Simulation summary

Formula, Space group, Case, experiment, Functional, Result
TiTa2C3, Immm, (010) surface, -, DFT (r2SCAN), surface energy 1.79 J/m²
BN₂Ti₄, Cmcm, -, -, DFT (r2SCAN), shear modulus of elasticity 147 GPa; elastic modulus 365 GPa
Sc₆SeTe₂, P6̄2m, (101̄0)-oriented surface, -, DFT (r2SCAN), work function Φ 3.39 eV
Sc2Al, P63/mmc, (21-30) surface, -, DFT (r2SCAN), work function Φ 3.67 eV
HgTe, F-43m, -, bulk modulus 42.3 GPa (zincblende), r2SCAN+rVV10, incompressibility 43 GPa
AlFe₃Ni₄, I4/mmm, (112)-oriented surface, -, DFT (r2SCAN), surface energy 2.32 J/m²
TeF4, P212121, -, volume 16.07 Å³/atom (diffraction), r2SCAN+rVV10, volume 14.2 Å^3/atom
Y5Zr3N8, R-3m, -, -, DFT (r2SCAN), volume 13.5 Å^3/atom
KC₃O₅N₄H, P1̄, -, -, hybrid DFT (HSE06), "computed smallest direct band-gap energy E_g,dir 3.84 eV"
Sr2MnSnO6, Fm-3m, -, -, r2SCAN+U, volume 12.1 Å^3/atom
TiFeSi, P-62m, -, "TiFeSi (ordered Fe2P-type superstructure, orthorhombic, Ima2): density 5.51 g/cm³ (X-ray density)", DFT (r2SCAN), mass density 5.53 g/cc; energy relative to the most stable decomposition products -33 meV/atom; crystal binding energy relative to isolated atoms 5.32 eV atom⁻¹; Fermi-level density of states 0.45 per eV per atom
AsHfTe, Immm, (011)-oriented surface, -, r2SCAN+rVV10, work function Φ 5.01 eV
Mn9Fe4Ga11, Cmmm, -, -, DFT (r2SCAN), incompressibility 98 GPa
Co₃Fe₅, Im3̄m, -, -, the RPA on formation and cohesion (on r2SCAN's orbitals), atomisation energy per atom within the random phase approximation (RPA) 4.36 eV atom⁻¹
H₆La₂Th, I4/mmm, -, -, DFT (r2SCAN), ΔH_f -0.69 eV atom⁻¹
CsF₃Na₂, Immm, -, -, DFT (r2SCAN), incompressibility 38 GPa
O₄Se₃Sm₄, Amm2, -, -, DFT (r2SCAN), incompressibility 92 GPa
BeCu₇, Fm3̄m, -, -, DFT (r2SCAN), mass density 8.50 g/cc; energy relative to the most stable decomposition products 35 meV/atom; crystal binding energy relative to isolated atoms 3.88 eV atom⁻¹; Fermi-level density of states 0.32 per eV per atom
As₃CaFe₅, P2₁/m, -, -, r2SCAN+rVV10, ΔH_f -0.33 eV atom⁻¹
BrLa₃Mn₂S₆, P2₁, -, -, DFT (r2SCAN), maximum magnetic moment on an individual atom 4.25 μB; μ_0M 0.00 T; energy of the lowest non-ferromagnetic order relative to the ferromagnetic state -40 meV per magnetic atom
CoMn, Pm3̄m, (210)-oriented surface, -, DFT (r2SCAN), surface energy 2.39 J/m²
BFeSi, Cmcm, -, -, DFT (r2SCAN), shear modulus of elasticity 89 GPa; elastic modulus 225 GPa
BeMg₂N₂, I4/mmm, -, -, AFQMC on cohesion (against r2SCAN), cohesive energy correction ΔE_coh from AFQMC -0.09 eV atom⁻¹
B2 AlSc, Pm3̄m, -, -, DFT (r2SCAN), total magnetic moment per atom 0.00 μB per atom